First-principles data

compound; space group; system; theory; result; experiment
In3Te4; R-3m; +2.4% biaxial strain in the (0001) plane; r²SCAN+rVV10; N(E) within ~0.2 eV of EF 0.226 states/eV per atom; -
Li6Hf2O7; C2/c; -3% biaxial strain in the (001) plane; PBE; effective mass of electrons 0.80 m₀; -
wurtzite AlSb; P63mc; -; PBE; volume 30.3 Å³/atom; AlSb (F-43m): volume = 28.86 Å³/atom (diffraction)
Al4Te2SeS; P3m1; +3% (0001) biaxial strain, out-of-plane dimension fixed; r²SCAN+D4; "strain energy 16.08 meV per atom; mean biaxial stress (tension positive) 2.974 GPa"; -